Calculated properties

Crystal, Symmetry, experiment, Theory, Volume [Å³/atom]
cubic CsSrCl3, Pm-3m, -, r²SCAN+rVV10, 36
GdBC, P-6m2, -, PBE, 11
TaNbV2O10, No. 14, -, r²SCAN+rVV10, 16
SrSn2As2, No. 166, volume 27.27 Å³/atom (diffraction), r²SCAN+rVV10, 28
AcGaGe, No. 187, -, r2SCAN, 25
CaLaRu2Ga2, No. 99, -, r2SCAN, 22
YAlSi, No. 63, volume 19.57 Å³/atom (diffraction), r2SCAN, 20
BaSrPt, R3m, -, r2SCAN, 42
IrTaO4, No. 109, -, r2SCAN, 11
ThOSe, No. 129, volume 19.10 Å³/atom (diffraction), r2SCAN, 19
KBiW2O8, No. 15, -, r2SCAN, 14
CeFeGe3, No. 107, -, r2SCAN, 19